{"formula": "tetragonal lithium zinc hydride LiZnH2", "sg": "P4/mmm", "case": "in the unit cell of AgZnH2", "xc": "r²SCAN", "average nearest-neighbor distance ⟨d_NN⟩ [Å]": 1.912, "average nearest-neighbor distance at the 8-coordinate Li site [Å]": 2.672}
{"formula": "tetragonal Mn-Co-Sn compound Mn3Co3Sn2", "sg": "P-4m2", "xc": "WC", "net magnetic moment μ [μB per atom]": 1.49}
{"formula": "CaFe2Sb3O8", "sg": "Ama2", "xc": "r²SCAN", "net magnetic moment μ [μB per atom]": 0.00}
{"formula": "rhombohedral barium lead hydride BaPbH6", "sg": "R-3m", "case": "pressure: 12 GPa", "xc": "MACE-MPA-0 (machine-learned potential)", "atomic volume [A^3/atom]": 11.3}
{"formula": "tetragonal Sr-Mg-In compound SrMg2In", "sg": "P4/mmm", "xc": "PBEsol", "theoretical electronic band gap [eV]": 0.00}
{"formula": "zinc-blende molybdenum mononitride", "xc": "rSCAN", "density of states within about 0.2 eV of the Fermi energy [states/eV per atom]": 0.993, "mean Fermi velocity ⟨v_F⟩ [10⁵ m/s]": 4.055}
{"formula": "rutile-type cobalt fluoride", "xc": "r2SCAN+rVV10", "maximum local spin moment [Bohr magnetons]": 2.591, "experimental value": "ordered moment = 2.57 μB (rutile, powder, for Co, neutron diffraction)"}
{"formula": "cubic silver niobium oxide", "sg": "Pm-3m", "case": "in the unit cell of NaNbO3", "xc": "BLYP", "remark": "doubtful: the differences between the cells may be largely numerical noise or rounding", "conduction-band effective mass [m_e]": 0.39}
{"formula": "B2 RuAl", "sg": "Pm-3m", "case": "at 7.5 GPa", "xc": "LDA", "atomic volume [A^3/atom]": 12.5, "experimental value": "RuAl (Pm-3m) at ambient pressure: volume = 13.39 Å³/atom (diffraction)"}
{"formula": "orthorhombic titanium molybdenum silicide Ti3Mo3Si4", "sg": "Amm2", "xc": "PBEsol", "atomic volume [A^3/atom]": 14.3}
{"formula": "rhombohedral ZrSi3N4", "sg": "R-3m", "xc": "SevenNet-l3i5 (machine-learned potential)", "remark": "without LO-TO splitting", "ω_max(Γ) [cm^-1]": 700}
{"formula": "zinc-blende CdS", "sg": "F-43m", "case": "-1% biaxial strain in the (001) plane", "xc": "PET-OMat-S (machine-learned potential)", "atomic volume [A^3/atom]": 26.0, "experimental value": "unstrained CdS (F-43m): volume = 24.81 Å³/atom (diffraction)"}
{"formula": "EuCdZnP2", "sg": "P3m1", "case": "-3% biaxial strain in the (11-20) plane", "xc": "MACE-MPA-0 (machine-learned potential)", "strain energy [meV/atom]": 14.16, "half-trace of the in-plane stress tensor (compression negative) [GPa]": -3.583}
{"formula": "rhombohedral bismuth manganite", "sg": "R3m", "xc": "rev-vdW-DF2", "a-axis lattice constant [Å]": 5.559, "cell parameter along the c axis [Å]": 7.030, "density [g/cm3]": 8.258, "average nearest-neighbor distance ⟨d_NN⟩ [Å]": 2.013, "shortest Bi–X distance (X any atom) [Å]": 2.263, "experimental value": "BiMnO3 (perovskite): density = 8.43 g/cm³ (from unit-cell volume)"}
{"formula": "hexagonal strontium copper antimonide SrCuSb", "sg": "P63/mmc", "xc": "MS2", "density of states within about 0.2 eV of the Fermi energy [states/eV per atom]": 0.078}
{"formula": "Ga4NPAs2", "sg": "C2", "xc": "PET-OMAD-S+D3(BJ) (machine-learned potential)", "atomic volume [A^3/atom]": 18.1}